Computed values

formula & space group & system & method & remark & result & measured \\
\hline
MnCo5P & No. 123 & - & PBEsol+DMFT & - & largest lasting moment of a d shell in the paramagnet 1.295 μB; largest instantaneous moment of a d shell 2.402 μB; mass enhancement of the quasiparticles 1.954 & - \\
PuB2C & No. 166 & (10-10) biaxial strain, ε = +4.5% & DFT (PBEsol) & - & lattice constant c 11.09 Å; density 9.880 g/cm³; mean distance to the nearest neighbour 1.751 Å; shortest distance from B to its first shell of neighbours 1.486 Å; longest distance from B to its first shell of neighbours 1.524 Å; strain normal to the (10-10) plane -1.789 % & unstrained PuB2C (ThB2C-type rhombohedral, R-3m): a = 6.509, c = 10.818 Å (single crystal, 295 K, hexagonal setting, single-crystal X-ray diffraction) \\
Ba4SrMgN2Bi2 & No. 65 & - & DFT (PBEsol) & - & shear modulus (Hill average) 30.67 GPa; Young's modulus (Hill average) 74.51 GPa; Poisson's ratio (Hill average) 0.215; longitudinal speed of sound in a polycrystal 3.683 km/s; transverse speed of sound in a polycrystal 2.219 km/s; elastic Debye temperature 236.4 K & - \\
CsAuF4 & No. 123 & - & SCAN & - & formation energy -1.8 eV per atom & - \\
Hg5BeS3Se3 & No. 156 & - & PET-MAD-S 1.6 (machine-learned potential) & - & formation energy -0.3 eV per atom & - \\
Zr5Al3 & No. 140 & - & GAM & - & volume 20 Å³ per atom & - \\
C6H10Cl4N4Sn & No. 2 & at p = 1 GPa & r²SCAN+D3(BJ)-ATM & - & volume 13 Å³ per atom & - \\
Cs3RbK2As2 & No. 156 & - & WC & doubtful: the gap is so narrow that the bands may be crossed or inverted & theoretical smallest direct gap 0.246 eV & - \\
TiW2CrN4 & P3m1 & P3m1 order with 4% unlike pairs & r2SCAN meta-GGA & - & density of states within about 0.4 eV of the Fermi level 0.421 states/eV per atom; spin polarisation near the Fermi level -4.32 %; largest spin moment on one atom 2.602 μB; energy relative to the P3m1 order with 9% unlike pairs -8.780 meV/atom & - \\
C16H11IO & No. 1 & - & rVV10 & - & volume 11 Å³ per atom & - \\
Ba2Zn2Se3S & No. 1 & - & HSE06 hybrid DFT & - & energy relative to the Pm order 1.275 meV/atom & - \\
BaVMnP2 & No. 119 & (001) biaxial strain, ε = -1.5% & r2SCAN meta-GGA & doubtful & theoretical band gap 0.0 eV & - \\
bcc Ag & - & +1.2% uniaxial strain parallel to [001] & r2SCAN meta-GGA & - & density of states within about 0.2 eV of the Fermi level 0.270 states/eV per atom; mean Fermi velocity 14.42 10⁵ m/s; energy relative to the unstrained cell -1.268 meV/atom; uniaxial stress, positive in tension -1.140 GPa & - \\
SbNiF6 & No. 148 & - & SevenNet-l3i5 (machine-learned potential) & - & volume 15 Å³ per atom & - \\
HfTaC2 & No. 166 & (10-10) biaxial strain, ε = -2% & DFT (PBEsol) & - & density of states within about 0.2 eV of the Fermi level 0.267 states/eV per atom; mean Fermi velocity 7.473 10⁵ m/s; energy relative to the unstrained cell 19.46 meV/atom; mean in-plane stress, positive in tension -13.89 GPa & - \\
In2AsP & P4/mmm & +1.5% shear strain between [001] and [110] & DFT (PBEsol) & doubtful & mean Fermi velocity 6.798 10⁵ m/s & - \\
Hf4Ru3Zn & No. 123 & - & SevenNet-l3i5 (machine-learned potential) & - & volume 17 Å³ per atom & - \\
NiSi2 & Fm-3m & - & PBEsol+SOC & - & density of states within about 0.2 eV of the Fermi level 0.297 states/eV per atom; mean Fermi velocity 6.517 10⁵ m/s & - \\
anti-rutile Ti2N & - & - & PET-OMat-S (machine-learned potential) & - & volume 12 Å³ per atom & volume 12.37 Å³/atom (diffraction) \\
Rb2TeCl4Br2 & No. 139 & under uniaxial strain of +1.6% in the [110] direction, other dimensions fixed & GLLB-SC & - & electron effective mass 0.70 electron masses & - \\
NbW3S7Se & No. 156 & - & SCAN & doubtful: it includes the strain energy of another functional's geometry & formation energy -0.9 eV per atom & - \\
Mg4RuAg3 & No. 123 & - & r2SCAN meta-GGA & - & density of states within about 0.2 eV of the Fermi level 0.536 states/eV per atom & - \\
Cd5Zn2Se3Te4 & R3m & +3.38% shear strain between [1-100] and [11-20] & WC & doubtful: the gap is so narrow that the bands may be crossed or inverted & theoretical smallest direct gap 0.110 eV & - \\
C6H4INO & No. 4 & - & GAM & - & theoretical smallest direct gap 0.679 eV & - \\
MgGeF6 & No. 163 & - & AM05 & - & electron effective mass 0.62 electron masses & - \\
Nb2V2PdIn & No. 35 & -1.6% uniaxial strain parallel to [010] & DFT (PBEsol) & - & density of states within about 0.4 eV of the Fermi level 0.823 states/eV per atom; energy relative to the unstrained cell 3.013 meV/atom; uniaxial stress, positive in tension -3.422 GPa & - \\
orthorhombic ZnGeN2 & Pna21 & +2.25% uniaxial strain along [100], other dimensions held & r2SCAN meta-GGA & - & theoretical band gap 2.2 eV & unstrained ZnGeN2 (orthorhombic, Pna21): band gap 3.3 eV (direct) \\
SbAlBr6 & No. 12 & - & PET-OMat-S+D3(BJ) (machine-learned potential) & - & lowest optical phonon at the zone centre (negative if imaginary) 19.82 cm⁻¹ & - \\
P2Se3 & No. 164 & - & vdW-DF3-opt2 & - & shear modulus (Hill average) 21.99 GPa; Young's modulus (Hill average) 56.17 GPa; elastic constant C11 122.0 GPa; elastic constant C12 32.87 GPa; elastic constant C13 16.22 GPa & - \\
SnTiSSe3 & Pm & - & r2SCAN meta-GGA & - & density of states within about 0.2 eV of the Fermi level 0.211 states/eV per atom & - \\
FeCo3Pd & P1 & P1 order & HSE06 hybrid DFT & doubtful: it includes the strain energy of another functional's geometry & formation energy -0.1 eV per atom & - \\
Ir4ZnGa3 & P4/mmm & - & DFT-LDA & doubtful: it includes the strain energy of another functional's geometry & formation energy -0.4 eV per atom & - \\